crystal; symmetry; system; functional; result; experimental value
monoclinic CrPdO₂; C2/m, no. 12; -1.5% uniaxial strain along [010]; HSE03; calculated VBM–CBM gap 0.00 eV; unstrained CrPdO2 (delafossite, paramagnetic, R-3m): band gap = 0 eV (metallic, no gap)
Hf2ZrCr2N5; R3m; +1% biaxial strain in the (0001) plane; DFT-PBEsol; net spin moment 0.47 Bohr magnetons per atom; -
trigonal PdAg; P3m1, no. 156; -2.4% biaxial strain in the (11-20) plane; AM05; calculated VBM–CBM gap 0.00 eV; -
rhombohedral AlInPSb; R3m, no. 160; -; DFT-PBE; "volumetric mass density 5.406 g/cm³; average distance from each atom to its closest neighbor 2.695 Å; a 3.805 Å; cell parameter along the c axis 21.65 Å; mean P-site bond distance (CN = 6) 2.671 Å"; -